Computed values

[PBEsol] monoclinic titanium vanadium oxide (TiVO₄) (Pc): spin polarization P close to the Fermi level = 82.45 %, largest single-site spin moment (m_max) = 0.922 μB
[PBEsol] orthorhombic intermetallic Mo₃Fe₃Sn₂ (Amm2), under uniaxial strain of +2.4% in the [001] direction: density of states within about 0.2 eV of the Fermi energy = 0.662 states/eV per atom, spin polarization P close to the Fermi level = -0.02 %, largest single-site spin moment (m_max) = 2.253 μB, energy relative to the unstrained structure = 4.210 meV/atom, axial stress under uniaxial loading (tensile positive) = 3.654 GPa
[r2SCAN] In2AsSb (P-4m2): G_VRH = 24.87 GPa, Young's modulus (Voigt–Reuss–Hill average) = 63.93 GPa, elastic stiffness c11 = 88.17 GPa, elastic stiffness c12 = 22.38 GPa, elastic stiffness c13 = 38.49 GPa, elastic stiffness c33 = 71.81 GPa
[r2SCAN] trigonal intermetallic TaWAl₁₀ (P312): E_f = -0.19 eV atom⁻¹
[PBEsol] tetragonal tin cadmium selenide (SnCdSe₂) (P4/mmm): density of states within about 0.2 eV of the Fermi energy = 0.202 states/eV per atom, average v_F = 7.329 10⁵ m/s
[PBEsol] cubic intermetallic PdAg₂Sn (Fm-3m): E_f = -0.11 eV atom⁻¹
[r2SCAN+rVV10] rhombohedral Ba₂OS (R-3m) (remark: doubtful: it includes the strain energy of another functional's geometry): E_f = -2.60 eV atom⁻¹
[RPBE] orthorhombic potassium bismuth fluoride (KBiF₄) (Cmmm): lowest Γ-point phonon frequency excluding acoustic modes (imaginary reported as negative) = -43.72 cm-1
[r2SCAN] hexagonal zirconium tantalum niobium nitride (ZrTaNb₂N₄) (P-6m2), under uniaxial strain of +1.5% in the [0001] direction: volume per atom = 11.1 Å³ per atom
[PBE] trigonal ZnCd₃Se₂Te₂ (P3m1): E_f = -0.50 eV atom⁻¹
[GFN1-xTB (tight binding)] titanium dioxide(B) (C2/m), (100) biaxial strain, ε = +1.5%: calculated E_g = 2.07 eV; vs experiment: TiO2 (TiO2 (B), C2/m): band gap 3.0 eV (n-type)
[MS2] antifluorite lithium sulfide (Fm-3m), (001) biaxial strain, ε = +2%: volume per atom = 15.7 Å³ per atom; vs experiment: unstrained Li2S (Fm-3m): volume 15.62 Å³/atom (diffraction)
[PBEsol] trigonal BAl₂Sb₃ (P3m1) (remark: doubtful): density of states within about 0.2 eV of the Fermi energy = 0.035 states/eV per atom
[LDA] trigonal platinum gold nickel silicide (PtAuNi₂Si₂) (P3m1), (0001) biaxial strain, ε = -1.5%: density of states within about 0.2 eV of the Fermi energy = 0.390 states/eV per atom, energy relative to the unstrained structure = 4.370 meV/atom, mean in-plane stress σ_∥ (positive = tensile) = -3.274 GPa
[LDA] YScAl2N4 (P4/mmm): m_h* (harmonic average over directions) = 0.259 m_e
[r2SCAN] δ-TiH2 (Fm-3m), -2.25% biaxial strain in the (110) plane, other dimensions held: density of states within about 0.2 eV of the Fermi energy = 0.488 states/eV per atom, average v_F = 2.095 10⁵ m/s, energy relative to the unstrained structure = 6.351 meV/atom, mean in-plane stress σ_∥ (positive = tensile) = -6.946 GPa